PET-MAD-S 1.6 (machine-learned potential) run on rhombohedral indium copper selenide InCuSe₂ [R3̄m] (remark: without LO-TO splitting) finished: highest zone-center phonon = 318 cm-1 [observed: InCuSe2 (I-42d): highest zone-centre phonon = 212 cm⁻¹ (unpolarised far-infrared reflectivity)]
PET-OMAD-S (machine-learned potential) run on orthorhombic lanthanum zirconium scandium germanide La₂ZrScGe₂ [Immm], at 2 GPa (remark: without LO-TO splitting) finished: highest zone-center phonon = 237 cm-1
DFT (r2SCAN) run on orthorhombic SbInO₃ [Pna2₁] (remark: without LO-TO splitting) finished: highest zone-center phonon = 604 cm-1
hybrid DFT (HSE06) run on tetragonal vanadium molybdenum nitride VMoN [P4/nmm] (remark: without LO-TO splitting) finished: highest zone-center phonon = 652 cm-1
DFT (PBEsol) run on orthorhombic ordered Ba₀.₅Sr₀.₂₅Ca₀.₂₅ [Cmm2] (remark: without LO-TO splitting) finished: highest zone-center phonon = 121 cm-1
PET-OMat-S (machine-learned potential) run on tetragonal scandium indium nitride ScIn₅N₆ [P4̄m2] (remark: without LO-TO splitting) finished: highest zone-center phonon = 585 cm-1
DFT (PBEsol) run on LaAuZn2Ga [I4mm] (remark: without LO-TO splitting) finished: highest zone-center phonon = 202 cm-1
DFT (r2SCAN) run on monoclinic KC₂N₂Br [C2/m] (remark: without LO-TO splitting) finished: highest zone-center phonon = 2209 cm-1